First-principles data

We ran HSE06 on ordered LaNiAs0.5P0.5 (Amm2) and found that its cell volume per atom is 19.7 Å^3/atom.

When ZrZn5 (P2/m) is calculated with HSE06, the calculated energy band gap is 0.00 eV.

We ran r2SCAN on LaHfNbO6 (P-31c) (+1% biaxial strain in the (0001) plane, other dimensions held) and found that its static dielectric constant ε_0 is 33.5.

We ran r2SCAN on ordered Rb1.25K0.75S (Pm) and found that its static dielectric constant ε_0 is 8.4.

When ordered TiSi0.75Ge0.25Se (I-42m) (on the lattice of Ti4Si3GeTe4) is calculated with PBEsol (remark: doubtful: differences from other cells or methods may come from unequal k-meshes, smearings or other settings), the lowest zone-center optical phonon frequency (negative if imaginary) is 93.24 cm-1.

We ran PET-OMat-S (machine-learned potential) on WC-type TaC (+1.12% shear strain between [11-20] and [1-100]) and found that its strain energy is 0.587 meV atom⁻¹ and its shear stress component is 1.591 GPa.

We ran PBEsol on Fe3RuGa12 (Amm2) (remark: doubtful: the gap is so narrow that the bands may be inverted) and found that its CBM effective mass is 0.88 m_0.

When ZrNi2P2 (I4/mmm) (+1% biaxial strain in the (100) plane) is calculated with PBEsol, the lowest zone-center optical phonon frequency (negative if imaginary) is 151.5 cm-1.

When Au2Cu3 (I4/mmm) is calculated with HSE06, the DOS within ~0.2 eV of E_F is 0.229 states/eV per atom.

We ran PBEsol on InAl2P2As (I-4m2) and found that its calculated energy band gap is 1.41 eV.

We ran DD-r2SCANH on K2MgSiS4 (I-42m) and found that its calculated E_g^dir is 6.088 eV.

When HfSc2B6 (P6/mmm) is calculated with HSE06, the elastic stiffness c33 is 432.1 GPa, the elastic stiffness c44 is 230.8 GPa, the ν_VRH is 0.111, the longitudinal sound speed in the polycrystalline material is 9.243 km/s, the isotropic aggregate V_S is 6.114 km/s and the elastic Debye temperature θ_D is 927.3 K.

When GaSeF (C2/m) is calculated with r2SCAN+D3(BJ) (remark: without LO-TO splitting), the ω_max(Γ) is 545 cm-1.

We ran HSE06 on ordered Cs0.5Na0.5I (P4/nmm) and found that its lowest zone-center optical phonon frequency (negative if imaginary) is 13.10 cm-1.

We ran PBEsol on YCd2SbO6 (R3) and found that its formation enthalpy is -1.91 eV per atom.

As measured, AuCu (P4/mmm) has a volume of 14.39 Å³/atom (diffraction). We ran HSE12 on L10 AuCu (P4/mmm) and found that its cell volume per atom is 14.8 Å^3/atom.